{"compound": "H₆HfTi₃Zr₂", "space_group": "Pm", "method": "revPBE", "remark": "doubtful: it includes the strain energy of another functional's geometry", "mixing energy relative to ZrTiH₂ and HfTiH₂ in the Pm structure [meV per atom]": 1.098}
{"compound": "Ag₃V", "space_group": "Pm3̄m", "method": "MACE-MPA-0 (machine-learned potential)", "lowest optical-branch frequency at the BZ center (negative for an imaginary mode) [1/cm]": 83.77}
{"compound": "Cd4Hg4TeS3Se4", "space_group": "R3m", "method": "GGA-PBEsol", "heat of formation [eV/atom]": -0.4}
{"compound": "HgZnS2", "space_group": "R3m", "system": "(11-20) surface, 7.9 Å film", "method": "GGA-PBEsol", "calculated E_gap [eV]": 1.4}
{"compound": "β-ClNZr", "system": "two-dimensional structure, 3 layers", "method": "DFT-LDA", "ionisation energy [eV]": 6.8}
{"compound": "α-cristobalite O₂Si", "system": "Ga_Si center, 12.5% Ga", "method": "GGA-PBE", "unit-cell parameter a [angstrom]": 5.183, "lattice parameter c [angstrom]": 7.161, "average nearest-neighbor distance at the 4-coordinate dopant site [angstrom]": 1.833, "relative change in mean atomic volume [%]": 4.350}
{"compound": "Si₄TiZr(110) surface", "space_group": "C2/m", "system": "10.5 Å film", "method": "GGA-PBEsol", "mean nearest-neighbour distance [angstrom]": 2.483, "film thickness (nucleus to nucleus) [angstrom]": 9.550, "smallest interatomic separation [angstrom]": 2.351}
{"compound": "MoTi", "space_group": "Pm3̄m", "method": "GGA-PBEsol", "N(E) within ~0.4 eV of EF [states/eV per atom]": 1.445}
{"compound": "SiSnTe", "system": "two-dimensional structure", "method": "GGA-PBEsol", "unit-cell parameter a [angstrom]": 3.695, "z_max − z_min of the atomic positions [angstrom]": 7.808}
{"compound": "Al₇As₅P₂", "space_group": "R3m", "system": "Mg_Al center (site 1 of 7), 1 in 21", "method": "GGA-PBE", "substitutional energy [eV]": 0.8}
{"compound": "AlGaO₃(112̄0) surface", "space_group": "R3̄", "system": "7.3 Å film", "method": "PET-OMAD-S (machine-learned potential)", "surface energy per unit area [J m-2]": 1.7}
{"compound": "HgSTeZn(112̄0) surface", "space_group": "R3m", "system": "8.6 Å film", "method": "GGA-PBE", "ionisation energy [eV]": 5.5}
{"compound": "GeO₄Si", "space_group": "P2", "method": "rVV10", "remark": "doubtful: it includes the strain energy of another functional's geometry", "heat of formation [eV/atom]": -2.2}
{"compound": "InTe", "space_group": "Fm-3m", "system": "(001) surface, 6.3 Å film", "method": "GGA-PBE", "N(E) within ~0.2 eV of EF [states/eV per atom]": 0.389}
{"compound": "BaN₂Si(001) surface", "space_group": "Cmce", "system": "3.8 Å film", "method": "PET-MAD-S 1.6 (machine-learned potential)", "surface energy per unit area [J m-2]": 1.3}
{"compound": "AsO₁₂Pb₂Sb₃", "space_group": "P312", "method": "r²SCAN", "directionally averaged hole effective mass (harmonic mean) [m0]": 0.673}
{"compound": "As₂GaLiNa₂(110) surface", "space_group": "Cmce", "system": "13.9 Å film", "method": "PBE0@PBE", "electron affinity (EA) [eV]": 2.9}
{"compound": "Ta2Se", "space_group": "P4/nmm", "system": "(100) surface, 6.7 Å film", "method": "GGA-PBE", "surface energy per unit area [J m-2]": 1.8}
{"compound": "AsInPd₅", "space_group": "P4/mmm", "method": "GGA-PBEsol", "unit-cell parameter a [angstrom]": 3.987, "lattice parameter c [angstrom]": 6.970, "measured": "a = 3.986, c = 6.981 Å (powder XRD)"}
{"compound": "TaNbO5", "space_group": "P2/m", "method": "GGA-PBEsol", "average distance from Nb to its 5 nearest neighbors [angstrom]": 1.921}
{"compound": "rutile-type PdF2", "space_group": "P42/mnm", "method": "PET-MAD-S 1.6 (machine-learned potential)", "heat of formation [eV/atom]": -1.2, "measured": "formation enthalpy = -495 kJ/mol (at 298 K, by solution calorimetry)"}
{"compound": "STeW", "space_group": "P3̄m1", "system": "two-dimensional structure, 2 layers", "method": "HSE06@PBE", "electron affinity (EA) [eV]": 2.8}
{"compound": "TaNbAsP", "space_group": "Imm2", "system": "Sn substituting for As, 20% Sn", "method": "GGA-PBEsol", "unit-cell parameter a [angstrom]": 3.351, "unit-cell edge length b [angstrom]": 3.460, "lattice parameter c [angstrom]": 11.47, "average nearest-neighbor distance at the 6-coordinate dopant site [angstrom]": 2.699, "relative change in mean atomic volume [%]": 2.068}
{"compound": "As₂MnNb", "system": "slab cut parallel to the (101̄0) plane, about 9 Å thick", "method": "GGA-PBEsol", "net spin moment [μ_B/atom]": 0.8}